We ran HSE06@PBE on galena (PbS) (space group Fm-3m) and found that its theoretical widest DOS gap near the Fermi level E$_F$ is 0.882 eV and its theoretical HOMO-LUMO gap is 0.882 eV. When PbS (Fm-3m) is measured, the band gap is 0.41 eV (cubic, 298 K).
We ran SevenNet-l3i5 (machine-learned potential) on Co$_8$IrAg$_2$Cu (space group Pm) and found that its modulus of rigidity (Hill average) is 50.15 GPa, its Young's modulus (Voigt–Reuss–Hill average) is 137.4 GPa and its highest zone-center phonon frequency of the computed cell is 310.9 cm-1.
When the (010) facet of InAl$_4$P$_3$As$_2$ (space group Cm) (8.0 Å film) is calculated with DFT (r2SCAN), the ionization potential is 5.76 eV.
We ran SCAN on a sheet of BN (space group P-6m2) (3 layers) and found that its ionization potential is 6.02 eV.
When Co (space group Fm$\bar{3}$m) is calculated with DFT (LDA), the density of electronic states g(E) within roughly 0.2 eV on either side of the Fermi level is 1.205 states/eV per atom, the average v$_F$ is 3.612 10⁵ m/s, the degree of spin polarisation around E$_F$ is -73.61 % and the largest local spin magnetic moment μ$_{spin}$ is 1.666 μ_B. As measured, Co (cubic close-packed (fcc), nanocrystalline, Fm-3m) has an ordered moment of 1.8 μB (film, 21.6 nm, for Co, 300 K, SQUID magnetometry).
We ran DFT (r2SCAN) on Pb substituting for Mo (next to 4 Mo and 4 Ta) in TaMo5 (space group Cmmm) (10% Pb) and found that its unit cell dimension a is 4.573 Å, its lattice parameter b is 13.57 Å, its c lattice constant is 3.214 Å, its mean dopant–neighbour distance over the 8 closest atoms is 2.831 Å and its atomic volume change ΔΩ/Ω$_0$ is 3.701 %.
We ran DFT-PBE on the (10$\bar{1}$0) facet of α-MnTe (11.0 Å film) (remark: not the ground state) and found that its magnetic moment per atom is 2.07 Bohr magnetons per atom.
When the (110) facet of Mo$_5$As$_4$ (space group I4/m) (20.3 Å film) is calculated with DFT-PBE, the density of electronic states g(E) within roughly 0.2 eV on either side of the Fermi level is 0.516 states/eV per atom.
We ran DFT (r2SCAN) on the (110) facet of YScInN$_3$ (space group I4mm) (4.7 Å film) and found that its surface energy per unit area is 1.02 J m-2.
We ran DFT-PBE on Hf$_2$SnGeO$_8$ (space group Immm) (remark: doubtful: it includes the strain energy of another functional's geometry) and found that its energy of mixing ΔE$_{mix}$ (reference states: HfGeO$_4$ and HfSnO$_4$, both in space group Cmmm) is 3.959 meV per atom.
When Mg3ZnCd2Te6 (space group Cm) is calculated with PET-OMat-S (machine-learned potential), the bulk elastic modulus is 35 GPa.
We ran DFT (r2SCAN) on the (001) facet of NaBiO$_2$ (space group P2$_1$/m) (12.9 Å film) (remark: doubtful: the cells may differ in a second way, such as a distortion that only some of them made, so their differences needn't come from the stated change) and found that its E$_{vac}$ − E$_{CBM}$ is 1.80 eV.
We ran DFT (LDA) on a (100) film of MnP (about 8 Å thick) and found that its work function is 4.88 eV.
When the (010) surface of CrTiHfN3 (space group Imm2) (6.5 Å film) is calculated with HSE03 (remark: doubtful), the theoretical band gap is 0.00 eV.
We ran DFT-PBE on neutral Cd$_\text{Ga}$ in Cd$_2$InGa$_3$O$_8$ (space group R$\bar{3}$m) (28-atom cell, from the pure elements) and found that its ΔE$_f$ is 3.68 eV.
We ran DFT-PBEsol on a 2D sheet of GeCrTe$_3$ and found that its ionization potential is 4.87 eV.
When Pb$_\text{In}$ (site 1 of 4) in In$_4$P$_3$As (space group P1) (1 in 16) is calculated with DFT-PBEsol (remark: doubtful), the net magnetic moment of the simulation cell (spin only) is 0.319 μ_B and the largest local spin magnetic moment μ$_{spin}$ is 0.031 μ_B.
We ran DFT-PBE on Zr$_2$W$_3$Ti$_3$Si$_8$ (space group Pmm2) and found that its cell volume per atom is 15.8 Å3/atom.
We ran PW91 on Sr3Ir2O7 (space group Ccce) (remark: doubtful) and found that its density of electronic states g(E) within roughly 0.4 eV on either side of the Fermi level is 0.520 states/eV per atom.
We ran DFT (LDA) on the (001) facet of epsilon-FeSi-type NiSi (8.9 Å film) and found that its density of electronic states g(E) within roughly 0.2 eV on either side of the Fermi level is 0.307 states/eV per atom.
When Zr$_4$PtZn (space group C2/m) is calculated with DFT (LDA), the shortest interatomic distance is 2.838 Å.
When the (11$\bar{2}$0) facet of AgCuCl$_2$ (space group P3m1) (7.9 Å film) is calculated with DFT-PBE, the ionization potential is 5.45 eV.
When neutral V$_\text{Zr}$ (site 2 of 4) in Zr$_6$CN$_5$ (space group P2/m) (24-atom cell, from the pure elements) is calculated with DFT (LDA) (remark: doubtful: it includes the strain energy of another functional's geometry), the ΔE$_f$ is 4.81 eV.
When Ti$_\text{Ta}$ in ScTaC$_2$ (space group R$\bar{3}$m) (1 in 7) is calculated with DFT (r2SCAN), the density of electronic states g(E) within roughly 0.4 eV on either side of the Fermi level is 0.158 states/eV per atom.
We ran DFT-PBE on the (100) facet of HfGeO$_4$ (space group Cmmm) (13.1 Å film) and found that its ionization potential is 7.84 eV.
When ZrTiSi$_4$ (space group Amm2) is calculated with DFT-PBE, the density of electronic states g(E) within roughly 0.4 eV on either side of the Fermi level is 0.280 states/eV per atom.
When a neutral Hf-on-Mo antisite (3-fold site) in Hf2Mo2C3 (space group R3m) (28-atom cell, from the pure elements) is calculated with DFT-PBE, the ΔE$_f$ is -0.83 eV.
When a 2D sheet of TiS$_2$ (space group P$\bar{3}$m1) (5 layers) is calculated with PBE+D3(BJ), the density of electronic states g(E) within roughly 0.2 eV on either side of the Fermi level is 0.166 states/eV per atom.
When HfTiN (space group Cmmm) is calculated with DFT-PBEsol, the density of electronic states g(E) within roughly 0.4 eV on either side of the Fermi level is 0.491 states/eV per atom.
We ran DFT-PBE on the (001) surface of AlPO4 (space group P21) (9.0 Å film) and found that its E$_{vac}$ − E$_{CBM}$ is 4.08 eV.
When Ge$_2$SnSi$_3$N$_8$ (space group Pm) is calculated with DFT-PBE (remark: doubtful: it includes the strain energy of another functional's geometry), the energy of mixing ΔE$_{mix}$ (reference states: GeSi$_2$N$_4$ and GeSn$_2$N$_4$, both in space group Pm) is 99.84 meV per atom.
We ran DFT (LDA) on the (100) surface of YAlGe (space group Cmcm) (6.1 Å film) (remark: doubtful: it includes the strain energy of another functional's geometry) and found that its surface energy per unit area is 1.39 J m-2.